First-principles data

* Ni₁₂Al₂BiSb (nickel aluminum bismuth antimonide) (space group No. 42), gallium substitutional on aluminum, 1 in 4: PBEsol lattice constant a 8.297 Å, lattice constant b 10.42 Å, lattice constant c 8.828 Å, mean distance from the doped site to its 12 nearest neighbours 2.551 Å, change in volume per atom 0.046 %
* LiAgF₂ (lithium silver fluoride) (space group No. 156), cadmium substitutional on silver, 1 in 9: PBE lattice constant a 3.164 Å, lattice constant c 6.268 Å, mean distance from the doped site to its 4 nearest neighbours 2.235 Å, change in volume per atom 1.274 %
* Cd₃S₂Se (space group No. 164), bismuth substitutional on sulfur, 12.5% Bi: r2SCAN lattice constant a 3.947 Å, lattice constant c 9.783 Å, mean distance from the doped site to its 6 nearest neighbours 2.918 Å, change in volume per atom 3.998 %
* BaSrPd₄As₄ (barium strontium palladium arsenide) (space group No. 12), antimony substitutional on arsenic (site 1 of 2), 1 in 12: PBE lattice constant a 11.41 Å, lattice constant b 4.517 Å, lattice constant c 9.036 Å, mean distance from the doped site to its 5 nearest neighbours 2.765 Å, change in volume per atom 1.578 %
* InGaAsSb (space group R3m), Ge substituting for As, 1 in 7: LDA lattice constant a 4.230 Å, lattice constant c 21.38 Å, mean distance from the doped site to its 4 nearest neighbours 2.506 Å, change in volume per atom -0.789 %
* MoReS3Te (space group P3m1), Cl substituting for S (site 3 of 3), 8.33% Cl: PBE+D3(BJ) lattice constant a 3.206 Å, lattice constant c 12.63 Å, mean distance from the doped site to its 3 nearest neighbours 2.537 Å, change in volume per atom 1.350 %
* ordered Cs₀.₅K₀.₅F (space group No. 123): PBE lattice constant a 4.129 Å, lattice constant c 5.813 Å, density 3.518 g/cm³, mean distance to the nearest neighbour 2.906 Å, shortest distance between two atoms 2.906 Å
* B20 MnSi (space group No. 198): PBEsol lattice constant a 4.483 Å, density 6.119 g/cm³, mean distance to the nearest neighbour 2.267 Å, shortest distance between two atoms 2.267 Å [experiment: a = 4.557 Å (cubic), density = 5.9 g/cm³ (cubic)]
* WMoS₂Te₂ (space group No. 156), phosphorus substitutional on tellurium (site 1 of 4), 1 in 12: PBE+D3(BJ) lattice constant a 3.299 Å, lattice constant c 25.61 Å, mean distance from the doped site to its 3 nearest neighbours 2.445 Å, change in volume per atom -1.637 %
* MnP-type PdSi: PBEsol lattice constant a 5.544 Å, lattice constant b 3.454 Å, lattice constant c 6.076 Å, density 7.679 g/cm³, mean distance to the nearest neighbour 2.430 Å, shortest distance between two atoms 2.430 Å [experiment: a = 5.65, b = 3.4, c = 6.15 Å (powder, X-ray diffraction, on the paper's own axes), density = 7.69 g/cm³]
* GdScSi2 (space group Amm2): PBE lattice constant a 3.772 Å, lattice constant b 4.172 Å, lattice constant c 10.34 Å
* ZrMoSe₂Te₂ (space group No. 6): r2SCAN+rVV10 lattice constant a 6.451 Å, lattice constant b 3.258 Å, lattice constant c 7.538 Å, density 6.635 g/cm³, mean distance to the nearest neighbour 2.664 Å, β of the conventional cell 108.5 °